## Li1 Mg1 N4 Sc1 W1 in Pc
r2SCAN, for one domain at 0 K results
magnitude of d$_{33}$ along [001]: 36.2 pC/N

## Lu3 S2 Se2 in Cmmm
r2SCAN+rVV10 results
enthalpy of formation: -2.18 eV atom⁻¹

## SrO2 in I4/mmm
the Bethe-Salpeter equation for an X-ray absorption spectrum (on r2SCAN's bands) results
O K-edge XANES first-peak cross section (BSE): 5.54 Mb

## Fe1 H6 Li1 Lu1 in F$\bar{4}$3m
r2SCAN results
mean atomic volume: 7.6 Å3/atom

## Mn2 O3 Sr1 in Cmc2$_1$
r2SCAN+U results
enthalpy of formation: -2.31 eV atom⁻¹

## thallium phosphide (TlP) in F$\bar{4}$3m
HSE06+D3 results
enthalpy of formation: 0.19 eV atom⁻¹

## Cd4 Lu1 Mg2 Na1 Te8 in P$\bar{3}$m1
HSE06 results
theoretical smallest direct gap: 2.00 eV

## cubic titanium hydride
r2SCAN results
remark: the magnetic order is undecided
largest site-resolved magnetic moment: 0.14 μB
net magnetization: 0.12 T
absolute value of the spin polarization at E$_F$: 11 %
E(lowest non-FM order) − E(FM): 2 meV per magnetic atom

## Nb2 O3 Ti1 in P4/mmm
r2SCAN, with independent particles results
extinction coefficient k of the film at 365 nm: 2.23
refractive index n of the film at 365 nm: 1.97

## Bi1 Cs4 Dy3 S6 Se2 in R$\bar{3}$m
r2SCAN results
enthalpy of formation: -1.80 eV atom⁻¹

## Ca3 Mg2 N2 O2 in R$\bar{3}$m, temperature: 300, grain: 20
r2SCAN results
κ$_L$ along c at 300 K (r2SCAN-BTE): 9.69 W/mK

## La2 Pb3 S12 Sn3 (010) surface in Pmc2$_1$
r2SCAN+rVV10 results
specific surface energy: 0.53 J m⁻²

## Bi1 Co1 Sb2 in Immm
HSE06 results
theoretical bandgap energy: 0.24 eV

## In1 Na2 Rh1 S4 in R$\bar{3}$m
r2SCANh results
enthalpy of formation: -1.05 eV atom⁻¹

## In2 P1 Te1 in P$\bar{3}$m1
r2SCAN+rVV10 with independent particles and HSE06's gap, at long wavelengths results
zero-frequency birefringence at the independent-particle level: 0.227
long-wavelength refractive index (IPA): 3.07

## MoBe4C3 in P63/mmc
r2SCAN results
density: 4.62 g/cm³
energy relative to competing phases: 3 meV per atom
cohesive energy per atom: 5.72 eV atom⁻¹

## Ca6 Fe1 N5 in C2
r2SCAN results
enthalpy of formation: -0.77 eV atom⁻¹

## Sc2TaAs2N in P63/mmc
r2SCAN+rVV10 results
total magnetic moment per atom: 0.00 Bohr magnetons per atom

## BaZnSnWO6 in R3m
DD-RSH-CAM with spin-orbit coupling results
theoretical lowest direct band-to-band transition energy minus band gap in DD-RSH-CAM: 0.27 eV

## Cd1 Np1 O4 in Cmmm
r2SCAN+U results
mean atomic volume: 14.1 Å3/atom

## germanium disulfide-II
TASK results
excess of the minimum direct energy gap over E$_g$ (DFT, TASK functional): 0.26 eV

## Au3 In2 Lu1 in P$\bar{3}$m1
r2SCAN results
mean interband contribution to Im ε between 800 and 2500 nm: 64.8
volume-normalized absorption cross-section of a small spherical particle in water, averaged over λ = 700–1350 nm: 2.7 μm² per μm³
volume-normalized absorption cross-section of a small spherical particle in water, averaged over λ = 400–700 nm: 15.2 μm² per μm³

## Al5 Ga1 Mg1 Sc1 in P4/mmm, spin-orbit: if heavy
r2SCAN results
phonon-limited resistivity at 300 K along the most conductive direction (r2SCAN, with any spin-orbit correction): 8.87 micro-ohm cm
r2SCAN electrical resistivity anisotropy ratio (max/min, including any SOC correction): 1.09
Ziman resistivity ρ$_e$-ph at T = 77 K (r²SCAN plus SOC correction, if any): 1.00 micro-ohm cm
phonon-limited TCR at 300 K (r2SCAN, including any SOC correction): 0.387 % per K
Drude relaxation time at 300 K (r2SCAN, with any spin-orbit correction): 13.4 fs
ħω_p (r2SCAN, incl. any SOC correction): 6.32 eV

## α-SnS in Pnma
r2SCAN+rVV10 results
compression modulus: 33 GPa
expt.: bulk modulus = 38.68 GPa (polycrystal, 97% dense, ultrasonic speeds)

## N32 Ti1 Zn16 Zr15 in P1
r2SCAN results
largest squared coupling factor of the longitudinal thickness mode: 39.0 %
maximum longitudinal piezoelectric coefficient d$_{33}$: 199.4 pC/N
e$_{33}$,max: 3.49 C/m²
max. clamped-film piezoelectric constant e31,f: 5.45 C/m²
maximum longitudinal piezoelectric voltage coefficient: 215.8 mV m/N
highest thin-film figure of merit for energy harvesting (e31,f²/ε): 73.7 GPa

## Hf2 Os2 Pd1 Pt1 Sb4 Zr2 (001) surface in C2
r2SCAN results
remark: may be polar
specific surface energy: 1.70 J m⁻²

## Cu2 Mo1 O4 in R$\bar{3}$, temperature: 300
Boltzmann equation in PET-MAD, on a structure that the potential relaxed and DFT didn't results
MLIP-BTE average phonon linewidth normalized by frequency at 300 K: 23.19 %

## ferroelectric lithium niobate in R3c
HSE06 results
enthalpy of formation: -2.66 eV atom⁻¹
expt.: formation enthalpy = -1338 kJ/mol, or -2.774 eV/atom

## cubic perovskite barium ruthenate (221) surface in Pm$\bar{3}$m
r2SCAN results
work function: 3.91 eV

## barium triselenide (BaSe$_3$) in P$\bar{4}$2$_1$m, temperature: 600, bands: hse06, carriers: electrons, doping: 19
r2SCAN's bands fitted to HSE06's (with spin-orbit coupling) results
SOC-included HSE06 gap of the input bands: 1.85 eV

## Ba1 F6 Te1 in P2$_1$2$_1$2$_1$
r2SCAN results
mean atomic volume: 14.8 Å3/atom
expt.: Ba1 F6 Te1 (Fdd2): volume = 16.11 Å³/atom (diffraction)

## As1 O2 Tl1 in Pbcm
r2SCAN results
enthalpy of formation: -1.08 eV atom⁻¹